Calculations on a nitrogen dopant on an oxygen site (NO) (2-fold site) in kalsilite (AlKSiO4) in P63 (4.17% N-doped) with r²SCAN (remark: doubtful) yield a maximum atom-resolved spin moment of 0.549 μ_B.

Calculations on Ga3FeO6 in R3 with PBE yield a maximum atom-resolved spin moment of 3.988 μ_B.

With PBE+U, we obtain for ScBi2FeO6 in R3 (remark: not the ground state) a maximum atom-resolved spin moment of 4.346 μ_B.

Calculations on a cadmium dopant on a gallium site (CdGa) (site 2 of 2) in AlGa2ScO6 in R3 (1 out of 8) with r²SCAN yield a maximum atom-resolved spin moment of 0.109 μ_B.

Calculations on cerium monotelluride in Fm-3m with HSEsol yield a maximum atom-resolved spin moment of 0.979 μ_B. As measured, CeTe (Fm-3m) has an ordered moment of 0.3 μB (for Ce).

With rev-vdW-DF2, we obtain for a two-dimensional (2D) nanosheet of chromium oxybromide in Pmmn (2 monolayers) a maximum atom-resolved spin moment of 2.839 μ_B.

Calculations on S substituting for P in a sheet of BP (1 in 16) with MS2 yield a maximum atom-resolved spin moment of 0.020 μ_B.

With PBEsol, we obtain for a niobium dopant on a zirconium site (NbZr) (site 1 of 2) in ordered Hf0.25Zr0.75O2 in Pmm2 (1 out of 6) (remark: doubtful) a maximum atom-resolved spin moment of 0.716 μ_B.

Calculations on manganese sulfide in R-3m with r²SCAN yield a maximum atom-resolved spin moment of 4.343 μ_B. In experiments on MnS (Fm-3m), the ordered moment is 4.54 μB (powder, for Mn, 4.2 K, neutron diffraction).

With r²SCAN, we obtain for a nitrogen dopant on an oxygen site (NO) (site 1 of 2) in TaCs3O8 in I-42m (1 out of 16) (remark: doubtful) a maximum atom-resolved spin moment of 0.487 μ_B.

With PBEsol, we obtain for NiZnRb2Cl6 in P-3 a maximum atom-resolved spin moment of 1.416 μ_B.

Calculations on a niobium dopant on a molybdenum site (Nb_{Mo}) (site 2 of 2) in VMo3S8 in Imm2 (1 out of 6) with r²SCAN+D3(BJ)-ATM yield a maximum atom-resolved spin moment of 0.801 μ_B.